DFT results

Crystal; Symmetry; System; experiment; Functional; Calculated electronic band gap [eV]
Cs3NaAu4; Pm-3m; -; -; hybrid DFT (HSE06); 1.38
lithium hexafluorotantalate (LiTaF6); Fm-3m; -; -; DFT (r2SCAN); 6.95
TiCuCoAl; F-43m; -; -; hybrid DFT (HSE06); 0.00
InAlP2; R3m; biaxially strained by +2% in the (11-20) plane; In0.5Al0.5P (zincblende random alloy, F-43m): smallest direct gap 2.6 eV (film, low-temperature optical absorption); GW (G0W0 from HSE06); 2.01
ZrSn3S6Te2; P3m1; -; -; HSE06+D3(BJ); 0.00
Mg4GeSe5; I4/m; +1.5% biaxial strain in the (001) plane, other dimensions held; -; DFT (PBEsol); 0.97
YSbS3; P21/m; -; -; DFT (LDA); 0.72
MnRh2Al3; P4/mmm; -; -; MS1; 0.00
K3RbGe2As4; Cm; under uniaxial strain of -2% in the [100] direction; -; DD-r2SCANH; 1.99
Y3AuAg2; P-3m1; -; -; hybrid DFT (HSE06); 0.00
InGa3P4; Amm2; -; -; hybrid DFT (HSE06); 1.98
K2BaTa2O7; I4/mmm; at 4 GPa; -; DFT (PBEsol); 2.11